Calculated properties

[r2SCAN] ScOsSi in Pnma: shear modulus = 62 GPa, modulus of elasticity = 167 GPa
[HSE06] delafossite CuFeO2: mean atomic volume = 11.4 A^3/atom; vs experiment: volume = 11.41 Å³/atom (diffraction)